Calculated properties

Task: estimate the HSE result for tetragonal TiAg2BeS4 (I-42m) (uniaxial [100] strain of -2%).
Answer: volume 20.2 Å³ per atom

Q: What does SevenNet-0+D3(BJ) (machine-learned potential) give for orthorhombic Mg4S2SeTe (Amm2)?
A: The volume is 25.5 Å³ per atom.

Q: What does GGA-PBEsol give for cubic NiIrZrCd (F-43m)?
A: The volume is 16.0 Å³ per atom.

Task: estimate the PET-OMAD-S (machine-learned potential) result for rock-salt HgO.
Answer: volume 14.1 Å³ per atom
In experiments on HgO (Imm2), the volume is 16.13 Å³/atom (diffraction).

Q: What does GGA-PBEsol give for orthorhombic Sn3Si2 (Imm2) (uniaxial [010] strain of +1%)?
A: The volume is 28.4 Å³ per atom.

Q: What does AM05 give for monoclinic CdZnMg2Te4 (Pm) (ε_biax = +2.4% in the (001) plane)?
A: The volume is 34.1 Å³ per atom.

Q: What does r²SCAN give for rhombohedral SnInAu (R-3m)?
A: The volume is 24.4 Å³ per atom.

Q: What does r²SCAN+D3(BJ) give for trigonal PtHfSe3Te (P3m1)?
A: The volume is 25.0 Å³ per atom.

Task: estimate the optB86b-vdW result for monoclinic Sc2ZnGeN4 (Pm).
Answer: volume 13.2 Å³ per atom

Q: What does HSE give for monoclinic AlGa3NAs3 (Pm) (ε_biax = -0.5% in the (001) plane)?
A: The volume is 19.0 Å³ per atom.

Q: What does GGA-PBEsol give for Ag4Cl3Br (I-42m) (-1.5% uniaxial strain along [001])?
A: The volume is 26.3 Å³ per atom.

Task: estimate the HSE result for Sc2Ru3Sn (P-3m1).
Answer: volume 16.1 Å³ per atom

Q: What does r²SCAN give for rhombohedral Ca2NBr (R-3m)?
A: The volume is 20.5 Å³ per atom.

Task: estimate the PBE0 result for orthorhombic Al2InB2As5 (Imm2).
Answer: volume 19.6 Å³ per atom

Task: estimate the r²SCAN result for delafossite AlCuO2 (R-3m) (ε_biax = +1% in the (10-10) plane).
Answer: volume 10.0 Å³ per atom
In the lab, unstrained AlCuO2 (R-3m) shows a volume of 10.04 Å³/atom (diffraction).

Q: What does PET-OMat-S (machine-learned potential) give for hexagonal PbCsCO3F (P-6m2) (ε_biax = +1.5% in the (0001) plane)?
A: The volume is 19.2 Å³ per atom.
In the lab, unstrained PbCsCO3F (P-6m2) shows a volume of 18.35 Å³/atom (293 K, diffraction).

Q: What does N12 give for tetragonal TiSrO3?
A: The volume is 11.7 Å³ per atom.
Experiment gives it a volume of 11.84 Å³/atom (diffraction).

Q: What does Stillinger-Weber (force field) give for tetragonal ZnHg2Se2Te (I-4m2)?
A: The volume is 27.8 Å³ per atom.

Q: What does GGA-PBEsol give for InAl3O6 (R-3)?
A: The volume is 10.1 Å³ per atom.

Task: estimate the GGA-PBEsol result for Zn4STe3 (Amm2).
Answer: volume 25.6 Å³ per atom

Task: estimate the r²SCAN result for tetragonal Ni2PdVGe2 (P4mm).
Answer: volume 13.3 Å³ per atom

Task: estimate the rigid-ion Morse (force field) result for Sr6ZrO8 (Fm-3m) (+1.5% uniaxial strain along [111]).
Answer: volume 17.8 Å³ per atom

Q: What does r²SCAN give for monoclinic Ga3AlN3As (Cm)?
A: The volume is 13.7 Å³ per atom.

Q: What does r²SCAN give for Ga2AlIn4P7 (Imm2)?
A: The volume is 23.3 Å³ per atom.